DFT results

| crystal | symmetry | method | result | experimental value |
|---|---|---|---|---|
| ZrPdGa | P-6m2, #187 | PET-OMat-S (machine-learned potential) | elastic stiffness coefficient c44 40.96 GPa; VRH Poisson's ratio 0.337; longitudinal acoustic velocity (polycrystalline average) 4.527 km/s; aggregate shear-wave velocity V_S 2.245 km/s; Debye temperature from elastic wave velocities 288.9 K | - |
| HfTi2Li3 | P4/mmm, #123 | PET-OMat-S (machine-learned potential) | elastic stiffness coefficient c44 44.85 GPa; VRH Poisson's ratio 0.317 | - |
| BaFeSO6 | P312, #149 | SevenNet-l3i5 (machine-learned potential) | elastic stiffness coefficient c44 31.81 GPa; VRH Poisson's ratio 0.342; longitudinal acoustic velocity (polycrystalline average) 5.684 km/s; aggregate shear-wave velocity V_S 2.785 km/s; Debye temperature from elastic wave velocities 389.4 K | - |
| SrTeSO6 | R3, #146 | MACE-MPA-0+D3(BJ) (machine-learned potential) | elastic stiffness coefficient c44 3.34 GPa; maximum zone-centre vibrational frequency of the computational cell 1095 cm^-1; VRH Poisson's ratio 0.371 | - |
| half-Heusler ZrRhBi | - | optB88-vdW | elastic stiffness coefficient c44 48.61 GPa; VRH Poisson's ratio 0.323; longitudinal acoustic velocity (polycrystalline average) 4.374 km/s; aggregate shear-wave velocity V_S 2.235 km/s; Debye temperature from elastic wave velocities 265.0 K | - |
| AlB4N5 | I-4, #82 | PET-OMAD-S (machine-learned potential) | elastic stiffness coefficient c44 314.6 GPa; VRH Poisson's ratio 0.186; empirically predicted hardness H_V 38.33 GPa; longitudinal acoustic velocity (polycrystalline average) 13.73 km/s; aggregate shear-wave velocity V_S 8.528 km/s; Debye temperature from elastic wave velocities 1487 K | - |
| LiZn2AlSe4 | I-4, #82 | PET-MAD-S 1.6 (machine-learned potential) | elastic stiffness coefficient c44 33.46 GPa; VRH Poisson's ratio 0.282; longitudinal acoustic velocity (polycrystalline average) 4.389 km/s; aggregate shear-wave velocity V_S 2.420 km/s; Debye temperature from elastic wave velocities 283.4 K | - |
| ScPdCdZn | F-43m | HSE | elastic stiffness coefficient c44 41.85 GPa; VRH Poisson's ratio 0.397 | - |
| MgAg2GeSe4 | I-4 | PET-MAD-S 1.6 (machine-learned potential) | elastic stiffness coefficient c44 17.09 GPa; VRH Poisson's ratio 0.372; longitudinal acoustic velocity (polycrystalline average) 3.577 km/s; aggregate shear-wave velocity V_S 1.612 km/s; Debye temperature from elastic wave velocities 183.2 K | - |
| ordered In1.5Ga0.5BSb3 | P3m1, #156 | GGA-PBEsol | elastic stiffness coefficient c44 23.22 GPa; VRH Poisson's ratio 0.278; empirically predicted hardness H_V 4.185 GPa; longitudinal acoustic velocity (polycrystalline average) 3.933 km/s; aggregate shear-wave velocity V_S 2.180 km/s; Debye temperature from elastic wave velocities 239.0 K | - |
| ordered Cd0.5Hg0.25Zn0.25Te | P3m1, #156 | Stillinger-Weber (force field) | elastic stiffness coefficient c44 15.73 GPa; VRH Poisson's ratio 0.321; longitudinal acoustic velocity (polycrystalline average) 3.312 km/s; aggregate shear-wave velocity V_S 1.702 km/s; Debye temperature from elastic wave velocities 178.1 K | - |
| Zr2AuGa | P4/mmm, #123 | PET-OMat-S (machine-learned potential) | elastic stiffness coefficient c44 72.96 GPa; VRH Poisson's ratio 0.352; longitudinal acoustic velocity (polycrystalline average) 4.125 km/s; aggregate shear-wave velocity V_S 1.971 km/s; Debye temperature from elastic wave velocities 246.5 K | - |
| TaSiC2 | P63mc, #186 | PET-OMAD-S (machine-learned potential) | elastic stiffness coefficient c44 59.87 GPa; VRH Poisson's ratio 0.299; longitudinal acoustic velocity (polycrystalline average) 6.391 km/s; aggregate shear-wave velocity V_S 3.420 km/s; Debye temperature from elastic wave velocities 493.7 K | - |
| ordered Na0.5Li0.5SnF3 | R3, #146 | PET-MAD-S 1.6 (machine-learned potential) | elastic stiffness coefficient c44 7.16 GPa; VRH Poisson's ratio 0.310; longitudinal acoustic velocity (polycrystalline average) 2.767 km/s; aggregate shear-wave velocity V_S 1.453 km/s; Debye temperature from elastic wave velocities 194.5 K | - |
| PtAgZn6 | P-6m2 | PET-OMAD-S (machine-learned potential) | elastic stiffness coefficient c44 40.47 GPa; VRH Poisson's ratio 0.359; longitudinal acoustic velocity (polycrystalline average) 4.182 km/s; aggregate shear-wave velocity V_S 1.960 km/s; Debye temperature from elastic wave velocities 272.3 K | - |
| La2AsBi | R-3m, #166 | MACE-MPA-0 (machine-learned potential) | elastic stiffness coefficient c44 44.64 GPa; VRH Poisson's ratio 0.241; longitudinal acoustic velocity (polycrystalline average) 3.655 km/s; aggregate shear-wave velocity V_S 2.135 km/s; Debye temperature from elastic wave velocities 219.6 K | - |
| Fe3GaPb2 | P6/mmm, #191 | MACE-MPA-0 (machine-learned potential) | elastic stiffness coefficient c44 33.96 GPa; maximum zone-centre vibrational frequency of the computational cell 210.8 cm^-1; VRH Poisson's ratio 0.305; longitudinal acoustic velocity (polycrystalline average) 3.839 km/s; aggregate shear-wave velocity V_S 2.033 km/s; Debye temperature from elastic wave velocities 254.1 K | - |
| Nb2RuNi | P4/mmm, #123 | PET-OMat-S (machine-learned potential) | elastic stiffness coefficient c44 92.82 GPa; VRH Poisson's ratio 0.374; longitudinal acoustic velocity (polycrystalline average) 5.434 km/s; aggregate shear-wave velocity V_S 2.435 km/s; Debye temperature from elastic wave velocities 329.9 K | - |
| ordered In0.6Al0.4As0.6Sb0.4 | R3m, #160 | MACE-MPA-0 (machine-learned potential) | elastic stiffness coefficient c44 17.03 GPa; VRH Poisson's ratio 0.316; empirically predicted hardness H_V 3.062 GPa; longitudinal acoustic velocity (polycrystalline average) 3.941 km/s; aggregate shear-wave velocity V_S 2.043 km/s; Debye temperature from elastic wave velocities 220.0 K | - |
| Sn2Si7C | R3m | MACE-MPA-0 (machine-learned potential) | elastic stiffness coefficient c44 25.45 GPa; VRH Poisson's ratio 0.304; empirically predicted hardness H_V 4.808 GPa; longitudinal acoustic velocity (polycrystalline average) 5.668 km/s; aggregate shear-wave velocity V_S 3.009 km/s; Debye temperature from elastic wave velocities 362.5 K | - |
| LiNbO3-type MgTiO3 | R3c | HISS | elastic stiffness coefficient c44 90.37 GPa; VRH Poisson's ratio 0.274; longitudinal acoustic velocity (polycrystalline average) 9.058 km/s; aggregate shear-wave velocity V_S 5.051 km/s; Debye temperature from elastic wave velocities 777.3 K | MgTiO3 (R-3): Debye temperature 687 K (from elastic constants, from the density and sound velocities measured by Liebermann); MgTiO3 (ilmenite structure, R-3): longitudinal speed of sound 8.38 km/s (polycrystal), transverse speed of sound 4.49 km/s (polycrystal) |
| NbV2C2 | R-3m, #166 | PET-OMAD-S (machine-learned potential) | elastic stiffness coefficient c44 87.85 GPa; VRH Poisson's ratio 0.294; longitudinal acoustic velocity (polycrystalline average) 7.517 km/s; aggregate shear-wave velocity V_S 4.062 km/s; Debye temperature from elastic wave velocities 609.2 K | - |
| ordered ZnS0.25Te0.75 | P3m1, #156 | PET-MAD-S 1.6 (machine-learned potential) | elastic stiffness coefficient c44 22.34 GPa; VRH Poisson's ratio 0.286; longitudinal acoustic velocity (polycrystalline average) 4.021 km/s; aggregate shear-wave velocity V_S 2.203 km/s; Debye temperature from elastic wave velocities 246.1 K | - |
| hcp copper | - | PET-OMAD-S (machine-learned potential) | elastic stiffness coefficient c44 46.18 GPa; VRH Poisson's ratio 0.343; longitudinal acoustic velocity (polycrystalline average) 4.879 km/s; aggregate shear-wave velocity V_S 2.386 km/s; Debye temperature from elastic wave velocities 355.2 K | Cu (Fm-3m): Poisson's ratio 0.35 (298 K), longitudinal speed of sound 4660 m/s (ultrasonic), transverse speed of sound 2.26 km/s (polycrystal, 293 K), Debye temperature 343 K (low-temperature value) |
| Ca3Al4Zn2 | P-62m, #189 | MACE-MPA-0 (machine-learned potential) | elastic stiffness coefficient c44 38.41 GPa; VRH Poisson's ratio 0.256; longitudinal acoustic velocity (polycrystalline average) 5.339 km/s; aggregate shear-wave velocity V_S 3.060 km/s; Debye temperature from elastic wave velocities 363.1 K | - |
| Y2NS | P63/mmc, #194 | PET-OMat-S (machine-learned potential) | elastic stiffness coefficient c44 82.38 GPa; VRH Poisson's ratio 0.232; longitudinal acoustic velocity (polycrystalline average) 6.410 km/s; aggregate shear-wave velocity V_S 3.786 km/s; Debye temperature from elastic wave velocities 477.2 K | - |
| PbSn2Se2Te | P3m1 | PET-OMAD-S (machine-learned potential) | elastic stiffness coefficient c44 41.70 GPa; VRH Poisson's ratio 0.287; longitudinal acoustic velocity (polycrystalline average) 3.302 km/s; aggregate shear-wave velocity V_S 1.804 km/s; Debye temperature from elastic wave velocities 196.0 K | - |
| Zn2GaPN4 | I-4 | PET-OMAD-S (machine-learned potential) | elastic stiffness coefficient c44 133.6 GPa; VRH Poisson's ratio 0.287; longitudinal acoustic velocity (polycrystalline average) 7.448 km/s; aggregate shear-wave velocity V_S 4.070 km/s; Debye temperature from elastic wave velocities 615.4 K | - |
| NbNiCuAl | F-43m, #216 | GGA-PBEsol | elastic stiffness coefficient c44 89.21 GPa; VRH Poisson's ratio 0.365; longitudinal acoustic velocity (polycrystalline average) 5.845 km/s; aggregate shear-wave velocity V_S 2.697 km/s; Debye temperature from elastic wave velocities 381.2 K | - |
| KGeSb | R3m, #160 | PET-OMat-S (machine-learned potential) | elastic stiffness coefficient c44 13.11 GPa; VRH Poisson's ratio 0.241; longitudinal acoustic velocity (polycrystalline average) 3.397 km/s; aggregate shear-wave velocity V_S 1.984 km/s; Debye temperature from elastic wave velocities 203.7 K | - |
| PtCuAgZn | P4mm | PET-MAD-S 1.6 (machine-learned potential) | elastic stiffness coefficient c44 78.65 GPa; VRH Poisson's ratio 0.361; longitudinal acoustic velocity (polycrystalline average) 3.797 km/s; aggregate shear-wave velocity V_S 1.773 km/s; Debye temperature from elastic wave velocities 244.3 K | - |
| NaLi2BiCl6 | R3, #146 | PET-OMat-S (machine-learned potential) | elastic stiffness coefficient c44 6.16 GPa; VRH Poisson's ratio 0.291; longitudinal acoustic velocity (polycrystalline average) 3.064 km/s; aggregate shear-wave velocity V_S 1.665 km/s; Debye temperature from elastic wave velocities 190.4 K | - |